## RbCuHfS3 (Cmcm)
DFT (r2SCAN) results
calculated Eg: 1.0 eV
expt.: band gap 1.7 eV (powder, diffuse reflectance)

## CsKNaTlF6 (P-1)
HSEsol results
calculated Eg: 5.7 eV

## In2O(NH)(OH)Cl (P2_1)
HSE06+D3 results
calculated Eg: 2.8 eV

## TlHfO(AsO4) (P2_1/c)
hybrid DFT (HSE06) results
calculated Eg: 4.9 eV

## tavorite-type Fe(SO4)F (C2/c)
hybrid DFT (HSE06) results
calculated Eg: 3.8 eV

## Rb2BaSc9Hf6N18 (P-31m)
DFT (r2SCAN) results
calculated Eg: 0.0 eV

## La16In14SnRuO48 (P1)
r²SCANh results
calculated Eg: 2.0 eV

## Li13AlSi2Te4 (P-4m2)
hybrid DFT (HSE06) results
calculated Eg: 0.9 eV

## Tl2TiO3 (Cmc2_1)
HSEsol results
calculated Eg: 2.7 eV

## Mg4InPTe4 (P2_1)
hybrid DFT (HSE06) results
calculated Eg: 2.6 eV

## Cu2BeGeSe4 (I-42m)
hybrid DFT (HSE06) results
calculated Eg: 0.8 eV

## Zn20Ge2Si18AsN39 (P1)
an optimally tuned hybrid with spin-orbit coupling results
calculated Eg: 4.0 eV